Calculated properties

Crystal & Space group & Functional & Mean atomic volume [Å³ per atom] & observed \\
\hline
wolframite-type NiMoO4 & P2/c & r2SCAN & 10.5 & - \\
RbTlWO4 & C2/m & r2SCAN & 20.7 & - \\
wurtzite ZnO & P6$_3$mc & PBEsol & 11.8 & volume 11.90 Å³/atom (293 K, diffraction) \\
LiRuCuSi & P42/mmc & r2SCAN & 11.6 & - \\
AsCsGaGe$_5$Te & Amm2, No. 38 & r2SCAN & 27.5 & - \\
Mo2BC & Cmcm & PBE & 10.4 & - \\
LiRuAl2 & Fm-3m & r2SCAN & 13.4 & - \\
Pd2CuH3 & R3m & r2SCAN & 8.9 & - \\
Ta2V3Os & R-3m & r2SCAN & 15.1 & - \\
rock-salt LuBi & Fm-3m & r2SCAN+rVV10 & 29.3 & - \\
Li$_3$TaO$_4$ & I4/mmm & r2SCAN & 8.9 & Li3TaO4 (C2/c): volume 9.39 Å³/atom (diffraction) \\
beta-CsBiS$_2$ & - & r2SCAN+rVV10 & 33.2 & - \\
LiSr2MnH6 & Fm-3m, No. 225 & r2SCAN+rVV10 & 10.3 & - \\
RbAuCl$_3$ & Pm$\bar{3}$m & r2SCAN+rVV10 & 25.9 & - \\
Rb2ZrAs2 & P-3m1 & r2SCAN+rVV10 & 35.8 & - \\
KSi$_2$P$_3$ & C2/c & r2SCAN+rVV10 & 22.3 & volume 22.44 Å³/atom (296 K, diffraction) \\
K2CaRhSi & P4/nmm & r2SCAN & 39.1 & - \\
NbOBr2 & C2 & r2SCAN+D4 & 23.3 & - \\
RhAsSe & P2$_1$3 & r2SCAN+rVV10 & 17.6 & - \\
Cr2S3 & C2/m & r2SCAN & 17.6 & - \\
Sr$_2$Cu$_3$O$_5$ & Immm & rev-vdW-DF2 & 14.2 & - \\
TiBeC & P$\bar{6}$m2 & r2SCAN & 8.6 & - \\
KTaO$_2$(OH)$_2$ & Ama2 & r2SCAN & 10.8 & - \\
Zr$_2$Tl$_2$Pb$_5$C & P$\bar{3}$m1 & r2SCAN & 25.4 & - \\